Computed values

compound; symmetry; system; functional; remark; result; lab value
zincblende SiGe; -; +2.25% strain applied along the [110] axis; Tersoff (force field); -; softest optical mode frequency at q = 0 (negative if unstable) 429.0 cm⁻¹; -
tetragonal HfZn2Ge; P4/mmm; -; r2SCAN; -; "density of states N(E) averaged over approximately EF ± 0.2 eV 0.326 states/eV per atom; ⟨vF⟩ 7.768 10⁵ m/s; intraband plasma frequency ωp (isotropic average) 6.624 eV; unscreened plasma energy in the basal plane 6.831 eV; c-axis unscreened plasma energy 6.190 eV; product of resistivity and electron mean free path, averaged over directions 10.83 10⁻¹⁶ Ω m²"; -
orthorhombic HfTaW2C4; Cmmm; -; PBEsol; -; incompressibility 341 GPa; -
tetragonal Cs2YbCl4; I4/mmm; (001) biaxial strain, ε = +1.5%; LDA; -; softest optical mode frequency at q = 0 (negative if unstable) 36.49 cm⁻¹; -
orthorhombic Zn5S4Te; Imm2; -; PET-OMAD-S+D3(BJ) (machine-learned potential); -; E_f -0.7 eV per atom; -
Cu2In; Fd-3m; -; PBEsol+D3; doubtful: it includes the strain energy of another functional's geometry; E_f 0.0 eV per atom; Cu2In (η, P63/mmc): formation enthalpy -24 kJ/mol
trigonal Ga3As2Sb; P31m; -; r2SCAN; without LO-TO splitting; top zone-centre optical mode 268 cm⁻¹; -
tetragonal CaAg3Ga; I4mm; cell parameters taken from SrAg3Ga; optB86b-vdW; -; theoretical bandgap energy 0.0 eV; -
D022 TaNi3; -; (001) biaxial strain, ε = -3.6%; HSE06; without LO-TO splitting; top zone-centre optical mode 297 cm⁻¹; -
trigonal TiMoSi3C5; P3m1; (0001) biaxial strain, ε = +1%; WC; -; density of states N(E) averaged over approximately EF ± 0.2 eV 0.304 states/eV per atom; -
tetragonal Ga4SiGeS2; I-4; -; MACE-MPA-0 (machine-learned potential); -; "arithmetic mean of the Voigt and Reuss shear moduli 25.23 GPa; VRH Young's modulus 66.41 GPa; max. Γ phonon freq. (computed cell) 314.5 cm⁻¹; ΔH_mix relative to Ga2GeS (I-42d) and Ga2SiS (I-42d) -2.795 meV atom⁻¹; Poisson's ratio νH in the Hill approximation 0.316; longitudinal wave speed cL in a polycrystal 4.760 km s⁻¹"; -
Hf2PtS6; P-3m1; +2% uniaxial strain along [11-20], other dimensions held; HSE06+D3; -; softest optical mode frequency at q = 0 (negative if unstable) 14.92 cm⁻¹; -
MnGaGe; P4/nmm; -2.4% uniaxial strain along [100], other dimensions held; LDA+SOC; -; "density of states N(E) averaged over approximately EF ± 0.2 eV 0.741 states/eV per atom; largest local magnetic moment (spin contribution) 1.970 Bohr magnetons; magnitude of the largest atomic orbital magnetic moment 0.028 Bohr magnetons"; unstrained MnGaGe (Cu2Sb type, P4/nmm): ordered moment 1.66 μB (for Mn, M(I) site)
Fe2CoPt3; P2/m; -; r2SCAN; -; net spin moment 1.6 Bohr magnetons per atom; -
Th2N2BrCl; P4mm; -; r2SCAN; -; theoretical bandgap energy 2.9 eV; -
tetragonal In4NPAs2; I-4; -; PET-OMAD-S+D3(BJ) (machine-learned potential); -; "arithmetic mean of the Voigt and Reuss shear moduli 31.26 GPa; VRH Young's modulus 82.27 GPa; single-crystal elastic constant C11 102.8 GPa; single-crystal elastic constant C12 60.49 GPa; single-crystal elastic constant C13 61.60 GPa; single-crystal elastic constant C33 98.28 GPa"; -
tetragonal V4Ir6AlIn; I4/mmm; -; r2SCAN; -; E_f -0.5 eV per atom; -
Li3Ag2HgAt6; P31m; on the lattice of Li3Ag2AuAt6; r2SCAN; -; "mean nearest-neighbour (NN) spacing 2.864 Å; average distance from the Hg site to its 4 nearest neighbors 3.148 Å"; -
Cs2LaBiTe4; P2/m; -; r2SCAN; -; E_f -1.2 eV per atom; -
scheelite lanthanum niobate; -; +1.5% strain applied along the [001] axis; r2SCAN; -; "elastic strain energy 1.274 meV atom⁻¹; uniaxial tensile stress (negative in compression) 1.915 GPa"; -
tetragonal HfRu2Sb2; I4/mmm; -; PBEsol; -; average volume per atom 19 Å3/atom; -
BaAg2S2; P-3m1; -; r2SCAN; -; "average high-frequency dielectric constant 6.416; directionally averaged long-wavelength refractive index 2.533"; -
cubic LaCaAuAg; F-43m; cell parameters taken from SrCaAuAg; r2SCAN; -; theoretical bandgap energy 0.0 eV; -
rhombohedral Sc2Au3In2; R-3m; -; LDA; doubtful: it includes the strain energy of another functional's geometry; E_f -0.6 eV per atom; -
RbZn2BO3Cl2; R32; at 6 GPa; HSE06; -; theoretical bandgap energy 5.6 eV; RbZn2BO3Cl2 (R32) at ambient pressure: optical gap 6.25 eV (UV absorption edge)
orthorhombic Li2CaCl2Br2; Cmmm; -; LDA; doubtful: it includes the strain energy of another functional's geometry; E_f -2.1 eV per atom; -
hexagonal La2AgCd3; P-6m2; -; HSE06; -; E_f -0.4 eV per atom; -
orthorhombic WMoPt2Al4; Pmmm; -; r2SCAN; -; density of states N(E) averaged over approximately EF ± 0.2 eV 0.590 states/eV per atom; -
orthorhombic ScAgZrS4; Imma; -; HSEsol; -; theoretical minimum direct band gap 1.323 eV; -
Sr2Mn2OTe2F2; I4/mmm; -1.5% uniaxial strain along [110], other dimensions held; r2SCAN; -; theoretical minimum direct band gap 1.413 eV; -
tetragonal Na2BaSrBi2; P-4m2; -; N12; without LO-TO splitting; top zone-centre optical mode 149 cm⁻¹; -
tetragonal Na2MoOF5; I4mm; -; BEEF-vdW; -; average volume per atom 16 Å3/atom; -